DFT results

the K4NaCl5 (001) surface in I4/m (6.1-Å-thick slab) was studied in HSE06@PBE, where its theoretical E_gap equals 6.21 eV.
the PdTe2 (10-10) surface in P-3m1 (10.5-Å-thick slab) was studied in DFT-PBEsol, where its nearest-neighbor distance averaged over all atoms equals 2.638 Å, its film thickness t from the outermost nuclear positions equals 9.074 Å and its shortest interatomic distance equals 2.633 Å.
Bi2SSeTe in R3m was studied in PBE+D3(BJ), where its volume equals 28.7 Å3/atom.
Within DFT-PBEsol, Hf3TiO8 in I-42m is found to have an enthalpy of mixing ΔH_mix from the P42/nmc end members HfO2 and TiO2 of -25.27 meV/atom.
A freestanding sheet of ZrNCl in R-3m (1L nanosheet) was studied in PBE+D3(BJ), where its conduction-band effective mass equals 0.57 mₑ.
Within DFT-PBEsol, Pd3PtS4 in Fmmm is found to have a S-wave velocity of the polycrystalline material of 1.786 km s⁻¹ and a Debye temperature (elastic) of 228.5 K.
Within optB88-vdW, Sn4As3 in R-3m is found to have a density of states within about 0.4 eV of the Fermi energy of 0.313 states/eV per atom.
alpha-GaF3 was studied in DFT-PBE, where its volume equals 12.5 Å3/atom. When it is measured, the volume is 11.77 Å³/atom (293 K, diffraction).
CsCl-type LiHg in Pm-3m was studied in r²SCAN+SOC (remark: doubtful: it includes the strain energy of another functional's geometry), where its formation enthalpy equals -0.42 eV/atom. Measurements on it find a formation enthalpy of -88 kJ/mol.
Al substituting for Si in La2Si3O9 in P63/m (1 in 6) was studied in PBE+D3 (remark: doubtful: it includes the strain energy of another functional's geometry), where its ΔE_sub equals 2.11 eV.
the cubic PdSe2 (001) surface (6.2-Å-thick slab) was studied in DFT-PBE, where its nearest-neighbor distance averaged over all atoms equals 2.489 Å, its film thickness t from the outermost nuclear positions equals 4.836 Å and its shortest interatomic distance equals 2.459 Å.
Within PW91, a S-for-As substitution in cubic BAs in F-43m (1 of 16 replaced) (remark: doubtful: it includes the strain energy of another functional's geometry) is found to have a ΔE_sub of 1.39 eV.
Within HSE06@PBE, a (001) slab of BaLa2HfO6 (thickness ≈ 9 Å, indices referred to the ordered cell, Bi substituted for the outermost La) is found to have an EA of 2.14 eV.
Ga2AlNP2 in P3m1 was studied in DFT-PBEsol, where its a-axis length equals 3.640 Å, its lattice parameter c equals 9.003 Å, its crystal density equals 3.897 g/cm3, its nearest-neighbor distance averaged over all atoms equals 2.157 Å and its shortest interatomic distance equals 1.951 Å.
The (010) surface of NiCu5 in C2/m (15.1 Å film) was studied in DFT (LDA) (remark: doubtful), where its density of states within about 0.2 eV of the Fermi energy equals 0.443 states/eV per atom.
A neutral Se interstitial in BiSb3Se3Te3 in Cm (supercell size: 30 atoms) was studied in PBE0, where its theoretical widest band gap in the vicinity of the Fermi level equals 0.795 eV and its theoretical energy gap between occupied and unoccupied states equals 0.795 eV.
Within DFT-r2SCAN, the In2AlAs2Sb (100) surface in Imm2 (4.4-Å-thick slab) is found to have a VBM depth below vacuum of 5.33 eV.
the CoPdGe2 (100) surface in Pmn2_1 (8.5-Å-thick slab) was studied in DFT-PBE, where its density of states within about 0.2 eV of the Fermi energy equals 0.620 states/eV per atom.
Within DFT-PBE, an I-for-Te substitution (next to 3 Hf) in HfZrS2Te2 in P3m1 (25% I doping) is found to have a density of states within about 0.4 eV of the Fermi energy of 0.378 states/eV per atom.
the TlGaTe2 (100) surface in I4/mcm (8.4-Å-thick slab) was studied in DFT-r2SCAN, where its nearest-neighbor distance averaged over all atoms equals 2.845 Å, its film thickness t from the outermost nuclear positions equals 7.197 Å and its shortest interatomic distance equals 2.623 Å.
ZrTiGe2 in Pmma was studied in BLYP, where its density of states within about 0.4 eV of the Fermi energy equals 0.539 states/eV per atom.
Within DFT-PBEsol, the (11-20) surface of delafossite PdCoO2 in R-3m (7.2 Å film) (remark: doubtful: it includes the strain energy of another functional's geometry) is found to have a γ_surf of 1.80 J m⁻².
Zr6NiTe2 in P-62m was studied in DFT-PBE, where its a-axis length equals 7.732 Å, its lattice parameter c equals 3.708 Å, its crystal density equals 7.450 g/cm3, its nearest-neighbor distance averaged over all atoms equals 2.826 Å and its average distance from Ni to its 6 nearest neighbors equals 2.620 Å.
Within PET-OMat-S (machine-learned potential), Li2AuSn in F-43m is found to have a volume of 17.4 Å3/atom. Experiment gives Li2AuSn (F-43m) a volume of 16.68 Å³/atom (diffraction).